ordered WSe1.25Te0.75 in Cm (+1.2% [010] uniaxial strain) was studied in r2SCAN+D3(BJ), where its volume per atom equals 22.7 Å3/atom.

Ta5Ga3 in I4/mcm (+1.6% biaxial strain parallel to (110)) was studied in PBEsol, where its volume per atom equals 16.8 Å3/atom.

K2Na2PoSe in P4/nmm was studied in HSE06, where its volume per atom equals 33.3 Å3/atom.

Ba3SrFe2Se9 in P3m1 (under 3 GPa pressure) was studied in HSE06 (remark: not the ground state), where its volume per atom equals 27.7 Å3/atom.

Within SevenNet-l3i5+D3(BJ) (machine-learned potential), ordered Cd0.25Hg0.75S in R3m (+1.2% [11-20] uniaxial strain) is found to have a volume per atom of 25.9 Å3/atom.

Within PBEsol, Ti2Sn in P63/mmc (+3% [11-20] uniaxial strain) is found to have a volume per atom of 18.0 Å3/atom. In the lab, unstrained Ti2Sn (P63/mmc) shows a volume of 17.81 Å³/atom (diffraction).

Li3NpS4 in C2/c was studied in PBEsol, where its volume per atom equals 17.9 Å3/atom.

Sc2Co2Zn in Immm was studied in PET-OMat-S (machine-learned potential), where its volume per atom equals 15.8 Å3/atom.

MgCoCu2B in P4/mmm was studied in PBEsol, where its volume per atom equals 11.7 Å3/atom.

Ru2Ir4CoCu in C222 was studied in MACE-MPA-0 (machine-learned potential), where its volume per atom equals 13.6 Å3/atom.

Within PBEsol, USSe in Pnma is found to have a volume per atom of 20.4 Å3/atom.

Within MACE-MPA-0 (machine-learned potential), gamma-titanium aluminide (-0.5% [001] uniaxial strain) is found to have a volume per atom of 16.1 Å3/atom.

Within PBEsol, HfAlN in P4/nmm is found to have a volume per atom of 13.3 Å3/atom.

Within r2SCAN+rVV10, Ba2LaAcO4Cl2 in Amm2 is found to have a volume per atom of 23.0 Å3/atom.

Within MACE-MPA-0 (machine-learned potential), Y3AuIn5 in P-62m is found to have a volume per atom of 25.1 Å3/atom.

Within MACE-MPA-0 (machine-learned potential), Al2AsBi in I-42d is found to have a volume per atom of 27.8 Å3/atom.

BaNiPdP4 in I-4m2 (-0.5% uniaxial strain along [100]) was studied in PBEsol, where its volume per atom equals 18.2 Å3/atom.

Within r2SCAN, RuNi2Al3 in P-3m1 (+0.75% biaxial strain parallel to (11-20)) is found to have a volume per atom of 12.4 Å3/atom.

Within PBEsol, NiAu6In2 in C2/m is found to have a volume per atom of 17.1 Å3/atom.

MgMnCoPt in P-42m (+2% biaxial strain parallel to (100)) was studied in PBEsol, where its volume per atom equals 13.5 Å3/atom.

Within PBEsol, RuTiTaO6 in P42nm is found to have a volume per atom of 10.9 Å3/atom.

GaIn4AsSb4 in R3m was studied in r2SCAN, where its volume per atom equals 32.8 Å3/atom.

GdNiGe in P63/mmc was studied in PET-OMat-S (machine-learned potential) (remark: doubtful: it relaxed to a cell whose proportions differ from the given one's by over 8%), where its volume per atom equals 19.1 Å3/atom.

Ba2Au4InSi3 in P-4m2 was studied in LAK, where its volume per atom equals 23.5 Å3/atom.

Within PBEsol, Ca2InBi5 in I4/mmm is found to have a volume per atom of 29.1 Å3/atom.

Co2AlSn2 in P-3m1 (-1% biaxial strain in the (10-10) plane) was studied in BLYP, where its volume per atom equals 17.2 Å3/atom.

Ge3SeTe2 in Pmmn (-2.4% [100] uniaxial strain) was studied in PBEsol, where its volume per atom equals 24.1 Å3/atom.

La2BiTe in Pmmn was studied in r2SCAN, where its volume per atom equals 35.6 Å3/atom.

Within r2SCAN+D3(BJ), Zn2SeO in P-4m2 is found to have a volume per atom of 16.2 Å3/atom.

Within vdW-DF3-opt1, NiAs-type VS in P63/mmc (at 10 GPa) is found to have a volume per atom of 12.3 Å3/atom. Experimentally, VS (P63/mmc) at ambient pressure has a volume of 14.21 Å³/atom (diffraction).

AgGaSe2O8 in C2/m (+2.4% [001] uniaxial strain) was studied in MACE-MPA-0 (machine-learned potential), where its volume per atom equals 15.4 Å3/atom.

Within r2SCAN, YNiGe2 in Cmcm (+1% biaxial strain in the (010) plane) is found to have a volume per atom of 17.7 Å3/atom.